HSE06+D3(BJ) run on RbAs4N3O6 (P6/mmm), constrained to the KAs4N3O6 lattice finished: calculated lowest direct bandgap = 4.489 eV, median of the energy distribution of optical transitions = 8.729 eV
GLLB-SC run on cubic CaF2, (110)-plane biaxial strain: -1.5% finished: calculated lowest direct bandgap = 13.16 eV [observed: unstrained CaF2 (Fm-3m): smallest direct gap 12.1 eV (far-UV reflectance)]
GGA-PBEsol run on Ba5BiPO2 (Cm) finished: calculated lowest direct bandgap = 1.100 eV
r²SCAN0 run on C16H10ZnN4O2 (P-1) finished: calculated lowest direct bandgap = 4.341 eV
GGA-PBEsol run on orthorhombic LaTaO4, uniaxial [100] strain of -3% finished: calculated lowest direct bandgap = 3.811 eV
r²SCAN run on Mg2Ta2O7 (C2/m), constrained to the Mg2V2O7 lattice finished: calculated lowest direct bandgap = 4.008 eV
HSE03+SOC run on C8H9BrN2O3 (P-1) finished: calculated lowest direct bandgap = 4.155 eV
DD-r²SCANH run on WAlO4 (C2/m), under biaxial strain of +3% in the (100) plane, other dimensions fixed finished: calculated lowest direct bandgap = 2.667 eV
SCAN run on Cs3K2AuSb2 (R-3m), constrained to the Cs3K2AuAs2 lattice finished: calculated lowest direct bandgap = 1.512 eV
HSE run on Cd6S2SeTe3 (P3m1), uniaxial [0001] strain of -1% finished: calculated lowest direct bandgap = 0.997 eV, energy difference ΔE with respect to the unstrained lattice = 0.671 meV/atom, longitudinal stress in uniaxial tension (+) or compression (−) = -0.586 GPa
PBEsol0 run on PbHgSSe (Cm) finished: calculated lowest direct bandgap = 1.989 eV
HSE06+D3 run on C2H10BN (P21/c), at 3 GPa finished: calculated lowest direct bandgap = 7.930 eV
GGA-PBEsol run on RbAg2PS4 (I-42m) finished: calculated lowest direct bandgap = 1.721 eV
evGW0@r²SCAN run on Hf2Te3OCl4 (Cm) finished: calculated lowest direct bandgap = 2.496 eV
HSE run on NaMgSbI6 (P312) finished: calculated lowest direct bandgap = 3.000 eV
HSE run on RbRhS2 (R-3m) finished: calculated lowest direct bandgap = 2.338 eV
HSEsol run on Rb2LaReN4 (I-4) finished: calculated lowest direct bandgap = 2.794 eV
HSE run on InGa4P2As3 (Imm2), -3% strain along [010], no Poisson relaxation finished: calculated lowest direct bandgap = 1.664 eV, energy difference ΔE with respect to the unstrained lattice = 10.62 meV/atom, longitudinal stress in uniaxial tension (+) or compression (−) = -4.715 GPa
HSE06+D3(BJ) run on C7H8O2Te (P-1), at 1 GPa finished: calculated lowest direct bandgap = 2.679 eV
GGA-PBEsol run on Ca2Ga2O5 (Ima2), uniaxial [010] strain of -1.2% finished: calculated lowest direct bandgap = 2.389 eV
PBEsol+D3(BJ) run on wurtz-stannite Cu2CdSiS4, at 7.5 GPa finished: calculated lowest direct bandgap = 1.276 eV [observed: Cu2CdSiS4 (orthorhombic, Pmn21) at ambient pressure: band gap 2.45 eV]
HSE run on HgS (R3m) finished: calculated lowest direct bandgap = 0.430 eV, hole eff. mass (directional harmonic avg.) = 0.145 m_0 [observed: HgS (P3221): band gap 2.0 eV]
r²SCAN+D3(BJ) run on Sc5SbS4Te5 (P3m1) (remark: doubtful: the gap is so narrow that the bands may be crossed or inverted) finished: calculated lowest direct bandgap = 0.499 eV
HSE run on LiAgCrO4 (I-4), uniaxial [001] strain of +3.6% finished: calculated lowest direct bandgap = 3.386 eV, median of the energy distribution of optical transitions = 7.554 eV, energy difference ΔE with respect to the unstrained lattice = 1.618 meV/atom, longitudinal stress in uniaxial tension (+) or compression (−) = 0.982 GPa
TPSS run on TiO2(B) (C2/m), uniaxial [100] strain of +0.5% finished: calculated lowest direct bandgap = 3.034 eV [observed: unstrained TiO2 (anatase, I41/amd): smallest direct gap 3.5 eV]
GGA-PBEsol run on Ba2SbBr (R-3m) finished: calculated lowest direct bandgap = 0.877 eV
HSE06+D3(BJ) run on orthorhombic HgO, -2.4% strain along [010], no Poisson relaxation finished: calculated lowest direct bandgap = 2.554 eV, median of the energy distribution of optical transitions = 6.709 eV
PBEsol+U+D3(BJ) run on K2Li4UO6 (P-3m1) finished: calculated lowest direct bandgap = 3.470 eV
r²SCAN run on SnPSe (Pnna) finished: calculated lowest direct bandgap = 1.619 eV
BEEF-vdW run on K3Tl3H4F2 (C2), constrained to the Cs3K3H4F2 lattice finished: calculated lowest direct bandgap = 0.838 eV
SCAN0 run on C24H28N2O4 (C2/c), at 1 GPa finished: calculated lowest direct bandgap = 3.103 eV
SCAN run on CsRb2AsO4 (I-42m) finished: calculated lowest direct bandgap = 3.875 eV